Simulation summary

Task: estimate the PBEsol result for Y₆ScGaN₈ (space group C2/m).
Answer: calculated density 5.913 g cm⁻³, mean nearest-neighbour distance 2.337 Å, length of lattice vector a 21.86 Å, lattice parameter b 3.348 Å, cell parameter along the c axis 5.865 Å and angle β between the conventional lattice vectors a and c 95.95 °

Q: What does PBEsol give for Ba₃LaSi₈ (space group Cmmm)?
A: The calculated density is 4.558 g cm⁻³, the mean nearest-neighbour distance is 2.690 Å, the length of lattice vector a is 8.305 Å, the lattice parameter b is 9.621 Å, the cell parameter along the c axis is 7.073 Å and the average of the 12 shortest interatomic distances from the La site is 3.354 Å.

Task: estimate the PBE result for δ-Ni2Al3 (space group P-3m1).
Answer: calculated density 4.743 g cm⁻³, mean nearest-neighbour distance 2.446 Å, length of lattice vector a 4.037 Å, cell parameter along the c axis 4.918 Å and average of the 11 shortest interatomic distances from the Ni site 2.553 Å
In the lab, it shows a density of 4.9 g/cm³ and a = 4.04 Å (δ, hP5).

Q: What does PBE give for GaN?
A: The calculated density is 5.909 g cm⁻³, the mean nearest-neighbour distance is 1.968 Å, the length of lattice vector a is 3.219 Å, the cell parameter along the c axis is 5.244 Å and the min. NN distance for Ga is 1.968 Å.
When GaN (P63mc) is measured, the density is 6.15 g/cm³ (wurtzite) and a = 3.19, c = 5.189 Å.

Task: estimate the PBEsol result for K₂ScCuI₆ (space group Fm3̄m).
Answer: calculated density 4.365 g cm⁻³, mean nearest-neighbour distance 3.038 Å, length of lattice vector a 11.30 Å and average of the 6 shortest interatomic distances from the Sc site 2.860 Å

Task: estimate the PBE result for K₄P₃ (space group Cmcm).
Answer: calculated density 1.911 g cm⁻³, mean nearest-neighbour distance 2.851 Å, length of lattice vector a 4.996 Å, lattice parameter b 11.47 Å, cell parameter along the c axis 15.12 Å and mean radius of the first coordination shell around the phosphorus site 2.197 Å
In the lab, it shows a = 5.049, b = 11.197, c = 14.788 Å (diffraction, on the paper's own axes).

Task: estimate the PBEsol result for InGa₄P₃Sb₂ (space group Cm).
Answer: calculated density 5.007 g cm⁻³, mean nearest-neighbour distance 2.435 Å, length of lattice vector a 13.52 Å, lattice parameter b 4.095 Å, cell parameter along the c axis 10.02 Å and angle β between the conventional lattice vectors a and c 119.3 °

Task: estimate the PBEsol result for PtAg₅ (space group P3̄m1).
Answer: calculated density 12.54 g cm⁻³, mean nearest-neighbour distance 2.822 Å, length of lattice vector a 2.822 Å, cell parameter along the c axis 14.10 Å and average of the 12 shortest interatomic distances from the Ag site 2.843 Å

Task: estimate the LDA result for CoNi₃Si₈ (space group Imma).
Answer: calculated density 5.079 g cm⁻³, mean nearest-neighbour distance 2.287 Å, length of lattice vector a 5.307 Å, lattice parameter b 5.314 Å and cell parameter along the c axis 21.32 Å

Task: estimate the rev-vdW-DF2 result for WMoSb₂I₂ (space group P6̄m2).
Answer: calculated density 8.828 g cm⁻³, mean nearest-neighbour distance 2.803 Å, length of lattice vector a 3.398 Å, cell parameter along the c axis 14.62 Å and average of the 3 shortest interatomic distances from the Sb site 2.797 Å

Task: estimate the PBEsol result for KYS2 (space group R-3m).
Answer: calculated density 3.183 g cm⁻³, mean nearest-neighbour distance 2.842 Å, length of lattice vector a 3.995 Å, cell parameter along the c axis 21.76 Å and average of the 6 shortest interatomic distances from the K site 3.155 Å
In experiments on KYS2 (R-3m), a = 4.022 Å (α-NaFeO2 type, X-ray diffraction).

Q: What does PBEsol give for NaLiTa₂O₆ (space group R3)?
A: The calculated density is 7.149 g cm⁻³, the mean nearest-neighbour distance is 1.992 Å, the length of lattice vector a is 5.345 Å, the cell parameter along the c axis is 13.74 Å and the average of the 12 shortest interatomic distances from the Na site is 2.758 Å.

Q: What does PBEsol give for TlSe-type InTlTe₂ (space group I4/mcm)?
A: The calculated density is 8.085 g cm⁻³, the mean nearest-neighbour distance is 3.082 Å, the length of lattice vector a is 8.028 Å, the cell parameter along the c axis is 7.321 Å and the average of the 4 shortest interatomic distances from the Tl site is 2.972 Å.
Experimentally, InTlTe2 (I4/mcm) has a = 8.494 Å.

Task: estimate the r2SCAN+D3(BJ) result for HgCl (space group I4/mmm).
Answer: calculated density 7.192 g cm⁻³, mean nearest-neighbour distance 2.458 Å, cell parameter along the c axis 11.04 Å and mean radius of the first coordination shell around the chlorine site 2.458 Å
As measured, it has a density of 7.16 g/cm³ (tetragonal, 298 K) and a = 4.478, c = 10.91 Å (calomel, tetragonal).

Task: estimate the PBEsol result for Ge₃Sn (space group Cm).
Answer: calculated density 5.433 g cm⁻³, mean nearest-neighbour distance 2.518 Å, length of lattice vector a 18.22 Å, lattice parameter b 4.168 Å, cell parameter along the c axis 8.346 Å and angle β between the conventional lattice vectors a and c 103.2 °

Task: estimate the PBEsol result for LiGaS₂ (space group Amm2).
Answer: calculated density 3.128 g cm⁻³, mean nearest-neighbour distance 2.330 Å, length of lattice vector a 3.642 Å, lattice parameter b 3.496 Å, cell parameter along the c axis 11.74 Å and average of the 4 shortest interatomic distances from the Li site 2.650 Å
Measurements on LiGaS2 (Pna21) find a density of 2.94 g/cm³ (calculated X-ray density).

Q: What does PBEsol give for ZrWN₂ (space group P6̄m2)?
A: The calculated density is 11.53 g cm⁻³, the mean nearest-neighbour distance is 2.192 Å, the length of lattice vector a is 2.927 Å, the cell parameter along the c axis is 5.883 Å and the average of the 6 shortest interatomic distances from the Zr site is 2.346 Å.

Q: What does rev-vdW-DF2 give for PbSnCS (space group R3m)?
A: The calculated density is 6.321 g cm⁻³, the mean nearest-neighbour distance is 2.413 Å, the length of lattice vector a is 3.671 Å, the cell parameter along the c axis is 24.98 Å and the average of the 3 shortest interatomic distances from the S site is 2.681 Å.

Task: estimate the PBE result for PtPdSi (space group P3m1).
Answer: calculated density 11.73 g cm⁻³, mean nearest-neighbour distance 2.447 Å, length of lattice vector a 3.977 Å, cell parameter along the c axis 6.816 Å and mean radius of the first coordination shell around the palladium site 2.836 Å

Q: What does PBE give for TiSiCSn (space group Pmm2)?
A: The calculated density is 4.868 g cm⁻³, the mean nearest-neighbour distance is 2.151 Å, the length of lattice vector a is 3.056 Å, the lattice parameter b is 3.213 Å, the cell parameter along the c axis is 7.181 Å and the average of the 2 shortest interatomic distances from the Ti site is 2.698 Å.

Task: estimate the PBEsol result for ZrSi₅C₃Ge₃ (space group Pm).
Answer: calculated density 4.399 g cm⁻³, mean nearest-neighbour distance 2.051 Å, length of lattice vector a 7.491 Å, lattice parameter b 3.019 Å, cell parameter along the c axis 8.401 Å and angle β between the conventional lattice vectors a and c 105.3 °

Q: What does r2SCAN give for BaTaO₃ (space group Pm3̄m)?
A: The calculated density is 8.851 g cm⁻³, the mean nearest-neighbour distance is 2.218 Å, the length of lattice vector a is 4.096 Å and the average of the 6 shortest interatomic distances from the Ta site is 2.048 Å.

Q: What does PBEsol give for CaPbNb₂O₆ (space group P4mm)?
A: The calculated density is 6.781 g cm⁻³, the mean nearest-neighbour distance is 2.126 Å, the length of lattice vector a is 4.014 Å, the cell parameter along the c axis is 8.041 Å and the average of the 6 shortest interatomic distances from the Nb site is 2.009 Å.

Q: What does PBE give for CdSiO3 (space group Pmn21)?
A: The calculated density is 3.841 g cm⁻³, the mean nearest-neighbour distance is 1.714 Å, the length of lattice vector a is 2.980 Å, the lattice parameter b is 5.243 Å, the cell parameter along the c axis is 10.43 Å and the average of the 4 shortest interatomic distances from the Cd site is 2.184 Å.
Measurements on CdSiO3 (orthorhombic) find a density of 4.93 g/cm³ (298 K).